1. GaAlNi3Ti (space group No. 25): PET-OMat-S (machine-learned potential) (remark: doubtful) volume 13 Å³/atom
2. Pt5Pd (space group No. 12): PBEsol volume 15 Å³/atom
3. Ni4Zr3Sb2As2 (space group No. 121): PBEsol volume 18 Å³/atom
4. Y4In3BN8 (space group No. 156): SevenNet-l3i5 (machine-learned potential) volume 16 Å³/atom
5. Ge5Si4C (space group No. 44), -0.5% biaxial strain in the (001) plane: PBEsol volume 19 Å³/atom
6. V4Nb4Mo (space group I4/mmm): PBEsol volume 15 Å³/atom
7. Al3Nb4 (space group No. 139): PBEsol volume 17 Å³/atom
8. MgZnO2 (space group C2/m), +3% biaxial strain in the (001) plane: PBEsol volume 10 Å³/atom
9. CuRh2NbTi (space group No. 40): PBEsol volume 15 Å³/atom
10. Hf4MgN5 (space group No. 71): PBEsol volume 11 Å³/atom
11. Ba2AgMg4Al3 (space group P-4m2): HSEsol volume 27 Å³/atom
12. GaBa5 (space group No. 123): PET-OMat-S (machine-learned potential) volume 53 Å³/atom
13. Ba3V2O8 (space group C2/m): HSE06 volume 16 Å³/atom; vs experimental value: Ba3V2O8 (R-3m): volume = 15.88 Å³/atom (diffraction)
14. Sn4Ag2Pd (space group No. 12): PET-OMat-S (machine-learned potential) volume 23 Å³/atom
15. Cu2AgAsSe4 (space group No. 111): AM05 volume 20 Å³/atom
16. Al2In4N3Sb3 (space group No. 156), at 1 GPa: rev-vdW-DF2 volume 20 Å³/atom
17. AuV (space group No. 123): PBEsol volume 15 Å³/atom
18. GaPt2PdSc4 (space group No. 166), -0.75% uniaxial strain along [0001]: HSE06 volume 18 Å³/atom
19. Sc2AsSe (space group No. 59): HSE06 volume 20 Å³/atom
20. GePb5C2 (space group No. 6): PBEsol volume 27 Å³/atom
21. SnRu4Nb3 (space group No. 166): HSE06 volume 16 Å³/atom
22. Rb2KNaCu2P2 (space group Pm): r2SCAN volume 27 Å³/atom
23. AuCoVNb5 (space group No. 25): r2SCAN volume 16 Å³/atom
24. C12H8O2S (space group No. 15), at 0.5 GPa: r²SCAN+D3(BJ) volume 10 Å³/atom; vs experimental value: C12H8O2S (C2/c) at ambient pressure: volume = 10.61 Å³/atom (173 K, diffraction)